DFT results

* WMoSe4, sheet: PBE ionization potential 5.2 eV
* Sc4AlN5 (R-3m), -1.2% uniaxial strain along [0001]: PET-MAD-S 1.6 (machine-learned potential) energy relative to the unstrained cell 2.081 meV/atom, uniaxial stress, positive in tension -5.237 GPa
* TiSiO4 (Cmmm), +2% biaxial strain in the (001) plane, other dimensions held: PBE energy relative to the unstrained cell 9.977 meV/atom, mean in-plane stress, positive in tension 8.525 GPa
* AlC (P6_3/mmc): r²SCAN density of states within about 0.2 eV of the Fermi level 0.458 states/eV per atom, mean Fermi velocity 5.028 10⁵ m/s
* InS (I4/mcm): rSCAN calculated smallest direct gap 0.397 eV [measured: InS (orthorhombic, Pnnm): smallest direct gap = 2.58 eV (single crystal, 10 K, optical absorption)]
* LaCo2As2 (I4/mmm): r²SCAN density of states within about 0.2 eV of the Fermi level 0.471 states/eV per atom, spin polarisation near the Fermi level 1.02 %, largest spin moment on one atom 0.977 μB
* TiTaC2 (R-3m), on the lattice of ZrTaC2: r²SCAN mean distance to the nearest neighbour 2.288 Å, mean distance from the Ti site to its 6 nearest neighbours 2.295 Å
* In5Sb4As (Imm2): PBE density 5.381 g/cm³, mean distance to the nearest neighbour 2.798 Å, lattice constant a 4.644 Å, lattice constant b 23.15 Å, lattice constant c 6.522 Å, mean distance from the Sb site to its 4 nearest neighbours 2.865 Å
* MoTe2, ultrathin sheet, +2.4% biaxial strain in its plane: LDA calculated smallest direct gap 1.031 eV
* BiSbS3, ultrathin sheet: PBE mean distance to the nearest neighbour 2.643 Å, height between the outermost atoms 6.567 Å, lattice constant a 3.969 Å, lattice constant b 7.078 Å, mean distance from the S site to its first shell of neighbours 2.854 Å
* YScInN3 (I4mm), +1% biaxial strain in the (100) plane: WC hole mass (harmonic mean over directions) 0.361 m_e
* SnZnPCl, ultrathin sheet: PBEsol (remark: doubtful: it includes the strain energy of another functional's geometry) energy of formation -0.1 eV per atom
* Ta3NbO10 (Amm2): r²SCAN calculated band gap 3.2 eV
* GeSi9C2 (P3m1), +0.75% biaxial strain in the (0001) plane: r²SCAN density of states within about 0.4 eV of the Fermi level 0.066 states/eV per atom
* ScHf2V (Pmm2): WC calculated band gap 0.0 eV
* NaYS2 (R-3m): MACE-MPA-0+D3(BJ) (machine-learned potential) energy of formation -2.0 eV per atom
* MoS2, ultrathin sheet, on the lattice of MoSe2: PBEsol mean distance to the nearest neighbour 2.421 Å, height between the outermost atoms 3.034 Å, mean distance from the S site to its 3 nearest neighbours 2.421 Å
* InAlB2N4 (P3m1): SevenNet-0 (machine-learned potential) lowest optical phonon at the zone centre (negative if imaginary) 87.20 cm⁻¹
* B2AsSb (P-4m2): MACE-MPA-0 (machine-learned potential) (remark: without LO-TO splitting) top optical phonon 492 cm⁻¹
* Ba2LaSbO6 (R-3), +1% biaxial strain in the (0001) plane: PBE0@PBE calculated smallest direct gap 6.320 eV
* SbTe (Fm-3m): revTPSS (remark: doubtful) density of states within about 0.2 eV of the Fermi level 0.730 states/eV per atom, mean Fermi velocity 12.45 10⁵ m/s
* Mn3S2Se (I-4m2), spins alternating (100) planes: LAK largest spin moment on one atom 4.303 μB
* β-InSe (P63/mmc): PBE+D3(BJ) energy of formation -0.5 eV per atom [measured: InSe (R3m): formation enthalpy = -118 kJ/mol, or -0.611 eV per atom (at 298 K)]
* Cd2SeTe (R3m), -1.5% biaxial strain in the (0001) plane: PBEsol calculated band gap 0.0 eV